DFT results

compound  symmetry  system  functional  remark  atomic volume [Å^3/atom]  experiment
Cd2In2O5  R3m, rhombohedral  -  HSE  -  14.7  -
Pt2Cu2Zn  R-3m, rhombohedral  -  PET-OMat-S (machine-learned potential)  -  14.0  -
AgAlGeO4  I-4, tetragonal  -1.2% biaxial strain in the (001) plane  GGA-PBEsol  -  14.1  -
Sr4Au3Sb  I4/mmm, tetragonal  -  GGA-PBEsol  -  27.9  -
dichromium nitride (Cr2N)  P4_2/mnm, tetragonal  -  SevenNet-l3i5 (machine-learned potential)  -  10.0  Cr2N (P-31m): volume = 9.97 Å³/atom (diffraction)
Cd6S2SeTe3  P3m1, trigonal  -0.8% biaxial strain in the (10-10) plane  PET-MAD-S 1.6+D3(BJ) (machine-learned potential)  -  29.9  -
ordered Cs1.5Rb0.5Se  P-4m2, tetragonal  -  GGA-PBEsol  -  46.2  -
gadolinium trihydride (GdH3)  P6_3/mmc, hexagonal  -  r²SCAN  -  10.0  GdH3 (P-3c1): volume = 10.13 Å³/atom (diffraction)
La4ZrN5  I4/m  -  HSE  -  16.8  -
ScBiO3  Pm-3m  -  PET-OMat-S (machine-learned potential)  -  13.5  ScBiO3 (C2): volume = 13.73 Å³/atom (diffraction)
C3H3BrN2O3  P2_1/m, monoclinic  -0.5% biaxial strain in the (100) plane  rVV10  -  11.6  -
Ir3Ni5  Cmmm, orthorhombic  -  MACE-MPA-0 (machine-learned potential)  -  12.4  -
ordered In0.25Ga0.75P  P3m1, trigonal  -2% biaxial strain in the (10-10) plane  r²SCAN+rVV10  -  20.8  -
ordered Mg0.2Cd0.8S0.8Te0.2  R3m, rhombohedral  +1.2% uniaxial strain along [0001]  MACE-MPA-0 (machine-learned potential)  -  27.7  -
MnGa2Al6  P-62m, hexagonal  +2% uniaxial strain along [0001]  GGA-PBEsol  -  15.8  -
AuCuBr6  R-3, rhombohedral  -3% biaxial strain in the (0001) plane  GGA-PBEsol  -  25.4  -
HfMoNb  P3m1, trigonal  -  GGA-PBEsol  -  17.8  -
Zr2CrMnCo2  Cmcm, orthorhombic  -1.5% biaxial strain in the (100) plane  GGA-PBEsol  doubtful  13.5  -
discandium carbide (Sc2C)  P-3m1, trigonal  at 16 GPa  optB88-vdW  -  15.3  -
H2TaNbO6  R3  -  HSE  -  8.9  -
CuAlF4  P-43m, cubic  at 6 GPa  r²SCAN  -  12.6  -
CdHg3MgTe5  R3m  at 1.5 GPa  HSE  -  33.8  -
Rh3Sn4  R-3m, rhombohedral  -  r²SCAN  -  18.9  -
Ga3In4As4Sb3  R3m, rhombohedral  -2% biaxial strain in the (0001) plane  MACE-MPA-0 (machine-learned potential)  -  28.9  -